Calculated properties

Q: What does PBEsol give for orthorhombic Mo$_2$AsP (space group #26)?
A: The heat of formation is -0.46 eV/atom.

Q: What does PET-OMat-S (machine-learned potential) give for tetragonal Mo$_4$Cu (space group #87)?
A: The heat of formation is 0.22 eV/atom.

Q: What does SevenNet-0 (machine-learned potential) give for orthorhombic WRuIrCu (space group #47)?
A: The heat of formation is -0.07 eV/atom.

Task: estimate the LDA result for CdSn3Se4 (space group P4/mmm).
Answer: heat of formation -0.39 eV/atom

Task: estimate the r2SCAN result for orthorhombic TaAu (space group #51).
Answer: heat of formation -0.02 eV/atom

Task: estimate the PBEsol result for hexagonal KScPo$_2$ (space group #194).
Answer: heat of formation -0.98 eV/atom

Q: What does PBEsol give for tetragonal RuCuZn (space group #129)?
A: The heat of formation is -0.05 eV/atom.

Task: estimate the r2SCAN result for ordered In0.25Ga0.25Al0.5P (space group Pmm2, no. 25).
Answer: heat of formation -0.59 eV/atom

Q: What does PBEsol+SOC give for hexagonal SrZnSb (space group #194) (remark: doubtful: it includes the strain energy of another functional's geometry)?
A: The heat of formation is -0.57 eV/atom.

Q: What does LAK give for tetragonal HfZr$_3$H$_8$ (space group #139) (remark: doubtful: it includes the strain energy of another functional's geometry)?
A: The heat of formation is -0.57 eV/atom.

Task: estimate the r2SCAN result for rhombohedral TiNbCN (space group #166).
Answer: heat of formation -1.24 eV/atom

Q: What does HSE06 give for trigonal Li$_5$Cd$_4$ (space group #164) (remark: doubtful: it includes the strain energy of another functional's geometry)?
A: The heat of formation is -0.24 eV/atom.

Measurements on SrO (Fm-3m) find a formation enthalpy of -144.4 kcal/mol (298 K).
Q: What does SCAN+rVV10 give for rock-salt SrO?
A: The heat of formation is -3.09 eV/atom.

Q: What does r²SCAN+D3(BJ)-ATM give for tetragonal Ba$_2$YO$_3$F (space group #129) (remark: doubtful: it includes the strain energy of another functional's geometry)?
A: The heat of formation is -3.52 eV/atom.

Q: What does PBEsol give for orthorhombic InGa$_2$Sb$_3$ (space group #36)?
A: The heat of formation is -0.09 eV/atom.

Task: estimate the PET-OMAD-S (machine-learned potential) result for Ag4Pt2InAl (space group P-6m2).
Answer: heat of formation -0.17 eV/atom

Task: estimate the MACE-MPA-0 (machine-learned potential) result for BeZn3Te2S2 (space group C2).
Answer: heat of formation -0.62 eV/atom

Q: What does vdW-DF give for trigonal Mg$_2$Cd$_4$Se$_5$Te (space group #156)?
A: The heat of formation is -0.84 eV/atom.

Task: estimate the rev-vdW-DF2 result for triclinic Sb$_2$AsP$_9$ (space group #1).
Answer: heat of formation 0.09 eV/atom

Task: estimate the HSE06 result for orthorhombic Al$_2$BiSbO$_8$ (space group #71).
Answer: heat of formation -1.94 eV/atom

Task: estimate the r²SCAN+SOC result for tetragonal HgZnGe$_2$Bi$_4$ (space group #82) (remark: doubtful: it includes the strain energy of another functional's geometry).
Answer: heat of formation 0.17 eV/atom

Task: estimate the PET-OMAD-S+D3(BJ) (machine-learned potential) result for trigonal Zn$_2$Ga$_2$S$_5$ (space group #164).
Answer: heat of formation -0.74 eV/atom

Q: What does MACE-MPA-0 (machine-learned potential) give for Ca3Al (space group P-6m2)?
A: The heat of formation is 0.03 eV/atom.

Task: estimate the HSE06 result for Pt5Au (space group P-62m).
Answer: heat of formation 0.11 eV/atom

Task: estimate the rev-vdW-DF2 result for Pb2MgS3 (space group P-3m1).
Answer: heat of formation -0.94 eV/atom

Q: What does PBEsol give for orthorhombic ZrMoSi$_4$C$_6$ (space group #25)?
A: The heat of formation is -0.01 eV/atom.

Task: estimate the r²SCAN+D3(BJ) result for Sr2Ca4TeSe5 (space group C2) (remark: doubtful: it includes the strain energy of another functional's geometry).
Answer: heat of formation -2.29 eV/atom

Q: What does rSCAN give for PVO4 (space group I41/amd) (remark: doubtful: it includes the strain energy of another functional's geometry)?
A: The heat of formation is -2.47 eV/atom.

Q: What does AM05 give for Zr4PdAg (space group Cmmm) (remark: doubtful: it includes the strain energy of another functional's geometry)?
A: The heat of formation is -0.28 eV/atom.

When CaTaN2 (R-3m) is measured, the formation enthalpy is -643.7 kJ/mol (powder, high-temperature oxide melt drop solution calorimetry).
Q: What does PBEsol give for CaTaN2 (space group R-3m)?
A: The heat of formation is -1.39 eV/atom.

Q: What does r2SCAN give for orthorhombic Sc$_6$Ir$_3$Ni$_2$Pd (space group #65)?
A: The heat of formation is -0.88 eV/atom.

Q: What does PBEsol give for tetragonal Ga$_2$SbTe$_4$ (space group #87)?
A: The heat of formation is -0.12 eV/atom.